With DFT-HSE06, we obtain for Ca3Ti2O7 (space group I4/mmm) a theoretical band gap Eg of 3.4 eV. In the lab, Ca3Ti2O7 (Cmc21) shows a band gap of 3.94 eV (single crystal, 300 K, optical absorption).
With DFT-HSE06, we obtain for C3H10N10O (space group P-1, #2) a theoretical band gap Eg of 4.0 eV.
With DFT-r2SCAN, we obtain for Zr3RhIr2Ga3 (space group P-62m, #189) a theoretical band gap Eg of 0.0 eV.
Calculations on Cs3Sb (space group P63/mmc, #194) with DFT-HSE06 yield a theoretical band gap Eg of 0.6 eV. As measured, Cs3Sb (phase not stated) has a band gap of 1.6 eV (direct).
With GW (G0W0@r2SCAN), we obtain for α-Mg2C3 a theoretical band gap Eg of 3.1 eV.
With DFT-HSE06, we obtain for LiAg5Br6 (space group P3m1, #156) a theoretical band gap Eg of 2.3 eV.
With r2SCAN+rVV10, we obtain for C10H10CuN2O4 (space group P-1, #2) a theoretical band gap Eg of 1.5 eV.
With DFT-HSE06, we obtain for K3Sc(PO4)2 (space group P-3, #147) a theoretical band gap Eg of 6.4 eV.
Calculations on VHBr4 (space group C2/c, #15) with DFT-HSE06 yield a theoretical band gap Eg of 2.4 eV.
With DFT-HSE06, we obtain for Tl2TiTe3O12 (space group C2, #5) a theoretical band gap Eg of 3.4 eV.
With DFT-HSE06, we obtain for weberite Na2CuInF7 a theoretical band gap Eg of 4.7 eV.
Calculations on Ce4PaO10 (space group I4/m, #87) with DFT-HSE06 yield a theoretical band gap Eg of 0.2 eV.